DFT results

crystal	space group	method	remark	result	lab value
CeVO4	I41/amd	PBE0	in its own antiferromagnetic order	magnetic moment 0.00 μB/atom	-
orthorhombic Cu$_{3}$YBa$_{2}$O$_{7}$	-	r2SCANh	-	spin moment of Cu 0.59 μB	-
perovskite TiYO$_{3}$	No. 62	revPBE+D3	-	isotropic shear modulus 81.7 GPa; isotropic Young's modulus 214 GPa; isotropic Poisson's ratio 0.311; elastic constant C11 320 GPa; elastic constant C12 142 GPa; elastic constant C13 158 GPa	-
Bi$_{2}$Ca	No. 63	PBEsol	-	longitudinal speed of sound 2.91 km/s; transverse speed of sound 1.58 km/s; Debye temperature 168 K	Debye temperature = 157 K (orthorhombic ZrSi2 type, single crystal, calorimetric, low-temperature specific heat in 500 Oe)
SnCs$_{2}$P$_{2}$Se$_{6}$	No. 14	r2SCAN0	-	formation energy -0.76 eV/atom	-
andradite (Fe$_{2}$Ca$_{3}$Si$_{3}$O$_{12}$)	-	BLYP	-	volume 11.6 Å³/atom	volume = 10.97 Å³/atom (293 K, diffraction)
scheelite GdLiF$_{4}$	-	r2SCAN	-	volume 12.4 Å³/atom	-
ZnTm$_{2}$BaO$_{5}$	No. 62	PBE+D3	-	formation energy -3.00 eV/atom	-